When Ag6InSn (P4/mmm, No. 123) is calculated with PBE (remark: doubtful), the density of states within about 0.4 eV of the Fermi level is 0.285 states/eV per atom.
We ran RPBE on the (010) surface of Co4HfZrSi4 (C2/m) (5.5 Å film) and found that its work function is 4.1 eV.
We ran SevenNet-0+D3(BJ) (machine-learned potential) on tolbachite (CuCl2) (C2/m) and found that its volume is 21 Å³ per atom. When CuCl2 (C2/m) is measured, the volume is 21.92 Å³/atom (diffraction).
When the (11-20) surface of Y3C2Br (P-3m1) (7.2 Å film) is calculated with HSE06@PBE, the computed smallest direct gap is 1.118 eV.
We ran PET-OMat-S (machine-learned potential) on CoMnNi6 (P4/mmm, No. 123) and found that its formation energy is -0.1 eV per atom.
When a nanosheet of GaInSe2 (P-3m1, No. 164) (1 layer) is calculated with PBE+D3(BJ), the computed band gap is 1.6 eV.
When a (010)-oriented Ga3Pd7 surface (C2/m, No. 12) (8.2 Å film) is calculated with vdW-DF, the density of states within about 0.2 eV of the Fermi level is 0.411 states/eV per atom.
We ran PBEsol on a (001)-oriented CoPW surface (Pnma, No. 62) (10.0 Å film) and found that its mean distance to the nearest neighbour is 2.242 Å, its distance between the film's outermost nuclei is 8.756 Å and its shortest distance between two atoms is 2.148 Å.
When a (0001) slab of Ag (silver) (about 7 Å thick, with Ni for the outermost Ag) is calculated with PBEsol, the density of states within about 0.2 eV of the Fermi level is 2.357 states/eV per atom, the spin polarisation near the Fermi level is -83.72 % and the largest spin moment on one atom is 0.662 μB.
We ran r2SCAN on a (010)-oriented AlGaIn4N6 surface (Cm, No. 8) (15.3 Å film) and found that its electron affinity is 4.3 eV.
When a (010)-oriented Ga2Ge2ScZr surface (Amm2, No. 38) (3.9 Å film) is calculated with PET-OMAD-S (machine-learned potential), the surface energy is 1.3 J/m².
When a (110)-oriented Ge2Si2TaTi surface (F222, No. 22) (8.5 Å film) is calculated with r2SCAN, the work function is 4.2 eV.